## NiInGa2 (Cmcm)
r2SCAN results
ΔHf: -0.17 eV atom⁻¹

## orthorhombic Mo₅Ta₆V (Immm)
r2SCAN results
remark: metallic, and in good metals electrons carry most of the heat
bulk-to-shear modulus ratio: 2.63
vl: 5.03 km/s
transverse acoustic velocity: 2.53 km/s
average sound speed v_avg: 2.84 km/s
TD: 331 K
lower limit of lattice thermal conductivity: 0.86 W m-1 K-1

## cubic Co₄IrRh (F4̄3m)
r2SCAN results
CIELAB lightness L*: 81
colour parameter a*: 5
CIELAB yellow-blue coordinate b*: 9
C*ab: 10

## orthorhombic Fe₁₃Si₃ (Amm2)
r2SCAN results
intraband plasma frequency: 3.48 eV
vF,rms: 3.48 ×10⁵ m/s
interconnect figure of merit ρλ: 18.2 ×10⁻¹⁶ Ω m²
minimum plasma frequency: 3.37 eV
maximum plasma frequency: 3.55 eV
ρλ product along the best axis: 17.9 ×10⁻¹⁶ Ω m²

## hexagonal CuPd₂Zn₃Zr₃ (P6̄2m)
r2SCAN results
R at λ = 450 nm: 54 %
R at λ = 550 nm: 59 %
R at λ = 633 nm: 61 %
R at λ = 650 nm: 61 %

## rhombohedral Al₂Cl₈CsGa (R3̄)
r2SCAN+rVV10 results
⟨q_Bader⟩(Cs): 0.89 e
⟨q_Bader⟩(Ga): 0.80 e
⟨q_Bader⟩(Al): 2.46 e
⟨q_Bader⟩(Cl): -0.82 e

## K2CaUS4 (P2/m)
r2SCAN+rVV10 results
computed bandgap energy: 0.52 eV

## orthorhombic Cu₃NbS₂Se₂ (Cmm2)
r2SCAN results
pressure derivative of the band gap: -11.3 meV/GPa
computed change in band gap per unit volumetric strain: 0.46 eV
computed aV (lowest direct gap): 0.82 eV
bulk modulus: 41.1 GPa

## monoclinic As₂O₆ThTl₂ (C2/m)
r2SCAN+rVV10 results
effective hole mass for density of states calculations: 1.3 mₑ
Nv at 300 K: 3.7e+19 per cm³
energy separation between the two highest valence bands: 0.42 eV

## monoclinic GeMnNi₄ (C2/m)
r2SCAN results
intraband plasma frequency: 3.07 eV
vF,rms: 2.97 ×10⁵ m/s
interconnect figure of merit ρλ: 16.8 ×10⁻¹⁶ Ω m²
minimum plasma frequency: 2.21 eV
maximum plasma frequency: 3.58 eV
ρλ product along the best axis: 12.5 ×10⁻¹⁶ Ω m²

## orthorhombic CaS₄Y₂ (Pnma)
HSE06 results
computed direct band gap: 2.71 eV
computed energy gap including spin-orbit interaction: 2.71 eV

## hexagonal Nb₂O₆Sr (P6₃/mcm)
r2SCAN shifted to the HSE06 gap results
direct absorption onset at α = 1 μm⁻¹: 5.38 eV
computed offset of the absorption onset above the band gap: 0.15 eV
direct absorption onset at α = 10 μm⁻¹: 5.46 eV
α_direct at λ = 589 nm: 0.00 per μm
theoretical maximum power conversion efficiency of a 0.5 μm thick solar cell from direct absorption: 0.0 %

## awaruite (FeNi₃)
r2SCAN results
shear modulus μ: 105 GPa
elastic modulus: 270 GPa
lateral contraction ratio ν: 0.29
theoretical density: 8.87 g/cm^3
bulk modulus: 210 GPa
universal anisotropy index A^U: 0.87

## hexagonal BiNb₃Te₃ (P6₃/m)
r2SCAN+rVV10 results
400–700 nm absorption cross section per volume of a sphere in water in the small-particle limit: 11 μm²/μm³
700–1350 nm absorption cross section per volume of a sphere in water in the small-particle limit: 4.6 μm²/μm³

## monoclinic N₃Na₃W (Cc)
r2SCAN results
average volume per atom: 15.2 Å³/atom
measured: volume = 15.37 Å³/atom (293 K, diffraction)

## YRuF6 (R-3)
r2SCAN results
net magnetization: 0.12 μB/atom

## cubic Cs₂F₆MoNa (Fm3̄m)
r2SCAN+U results
electron effective mass for density of states calculations: 13 mₑ
NC (300 K): 1.1e+21 per cm³
energy distance to the next-lowest conduction band with the same spin orientation: 0.00 eV
exchange splitting between the conduction band minima of the two spin channels: 0.00 eV
effective mass (holes): 17 mₑ
effective hole mass for density of states calculations: 23 mₑ

## triclinic AcCl₈RbSn₂ (P1̄)
r2SCAN+rVV10 results
occupied Sn 5s band center relative to the valence band maximum: -4.18 eV
5p orbital population per Sn atom (occupied states): 1.5
3p orbital population per Cl atom (occupied states): 5.4
occupied Cl 3p band center relative to the valence band maximum: -2.12 eV

## cubic Br₆Fr₂Tc (Fm3̄m)
r2SCAN+rVV10 results
spacing between the uppermost valence band and the next one of like spin: 0.00 eV

## AcNbON2 (P4mm)
r2SCAN results
valence-band hole effective mass within the ab plane: 0.66 mₑ

## orthorhombic Al₄FeY (Pmma)
r2SCAN results
shortest Fe–Al distance: 2.30 angstrom
shortest Y–Fe distance: 2.89 angstrom

## trigonal AgAuS₄V₂ (P3̄m1)
r2SCAN shifted to the HSE06 gap results
computed offset of the absorption onset above the band gap: 0.01 eV
direct absorption onset at α = 10 μm⁻¹: 0.93 eV
α_direct at λ = 589 nm: 35 per μm
theoretical maximum power conversion efficiency of a 0.5 μm thick solar cell from direct absorption: 2.6 %

## monoclinic I₄Na₂RbTl (P2/m)
r2SCAN+rVV10 results
shortest Na–I distance: 3.21 angstrom
shortest Tl–I distance: 3.51 angstrom
shortest Rb–I distance: 3.56 angstrom

## rhombohedral CrF₃K₃O₃ (R3)
HSE06 results
computed direct band gap: 4.02 eV
computed energy gap including spin-orbit interaction: 4.02 eV